At the HSE level, the (10-11) surface plane of Ta2W2Mo in R-3m, no. 166 (11.3 Å slab) shows a workfunction of 3.76 eV. According to r²SCAN, a neutral vacant sulfur site (site 4 of 4) in W2VSnS8 in Imm2, no. 44 (simulation box of 24 atoms) (remark: doubtful: the average over energy may be far from the value at the Fermi level itself, and can even change the other way) has a DOS within ~0.4 eV of E_F of 0.116 states/eV per atom and a spin polarization near the Fermi level of 69.26 %. At the rev-vdW-DF2 level, the (001) surface of V4Rh in C2/m (10.5 Å film) (remark: doubtful: it includes the strain energy of another functional's geometry) shows a surface energy σ of 3.10 J m-2. At the DFT-LDA level, Fe3Co2Ni2 in R3m, no. 160 shows a DOS within ~0.2 eV of E_F of 1.275 states/eV per atom, a spin polarization near the Fermi level of -55.93 % and a max. atomic spin moment m_s of 2.411 μ_B. At the HSE03 level, the (110) surface plane of In3Te in P4/mmm, no. 123 (8.3 Å slab) shows a calculated electronic band gap of 0.00 eV. At the r²SCAN level, ordered Mg0.4Cd0.1Hg0.5S0.2Se0.8 in Pm, no. 6 shows a V/N of 27.4 A^3/atom. According to r2SCAN-L, AuAg2Sn in P4/mmm, no. 123 has a DOS within ~0.4 eV of E_F of 0.309 states/eV per atom. According to r²SCAN, CuHg2AlTe4 in Pmn21, no. 31 has an a of 8.826 Å, a lattice parameter b of 7.715 Å, a c of 7.329 Å, a density of 6.669 g cm⁻³, a ⟨d_NN⟩ of 2.657 Å and an average distance d_avg from Te to the 4 nearest atoms of 2.731 Å. Experiment gives AlAs (F-43m) a band gap of 2.13 eV (zincblende, 300 K, indirect). At the r2SCANh level, cubic aluminium arsenide shows a calculated widest band gap in the vicinity of the Fermi level of 2.262 eV and a calculated HOMO-LUMO gap of 2.262 eV. At the r2SCAN+SOC level, Nb4W3 in Cm shows a DOS within ~0.2 eV of E_F of 0.749 states/eV per atom. According to HSE, MgBeSe2 in I-42d, no. 122 has an E_form of -1.14 eV/atom. According to r²SCAN, a sheet of CoCl3 has an electron affinity (EA) of 5.24 eV. At the r²SCAN level, In3GaAs2Sb2 in Pmm2 shows an a of 4.386 Å, a lattice parameter b of 8.829 Å and a c of 6.243 Å. According to GGA-PBEsol, the (100) surface plane of Hf3Si in I4/mmm, no. 139 (8.2 Å slab) has a workfunction of 3.99 eV. According to GGA-PBEsol, LaIn2Sn in P4/mmm has a DOS within ~0.4 eV of E_F of 0.504 states/eV per atom. According to r²SCAN, silver on the indium site in fluorite-type AuIn2 (with 6.25% silver) has an a of 6.549 Å, a ⟨d⟩ from the doped site to its 4 NNs of 2.877 Å and a relative variation of the volume per atom of -0.767 %. According to r²SCAN, RbClF in I4/mmm, no. 139 has an a of 3.977 Å and a c of 18.70 Å. According to EAM (force field), W6Ni7 in R-3m, no. 166 has a V/N of 13.3 A^3/atom. According to HSEsol, Ta substituting for Ti (next to 8 Ir and 4 Ti) in Ti5MnIr6 in P2/m (1 in 10) (remark: not the ground state) has a DOS within ~0.4 eV of E_F of 0.365 states/eV per atom, a spin polarization near the Fermi level of -7.93 %, a total spin magnetic moment of the cell of 9.899 μ_B and a max. atomic spin moment m_s of 4.261 μ_B. According to r²SCAN, the (101) surface plane of LaSc5Zn4 in P4/mmm, no. 123 (9.8 Å slab) has a workfunction of 3.54 eV. At the MS0 level, the (10-11) surface plane of potassium metaniobate in R-3, no. 148 (9.1 Å slab) (remark: doubtful: it includes the strain energy of another functional's geometry) shows a surface energy σ of 0.40 J m-2. At the SevenNet-0 (machine-learned potential) level, a neutral Al vacancy (site 3 of 4) in InGa2Al4N7 in R3m (42-atom cell, from the pure elements) shows an E_f of 8.23 eV. At the HLE17 level, Si2GeSn in P1 shows a calculated HOMO-LUMO gap of 0.190 eV. In the lab, bulk NbTe2 (C2/m) shows a band gap of 0 eV (a metal, no gap). According to HSE06+D3(BJ), a 2D slab of niobium(IV) telluride in P-6m2, no. 187 (layer count 1) has a calculated electronic band gap of 0.00 eV.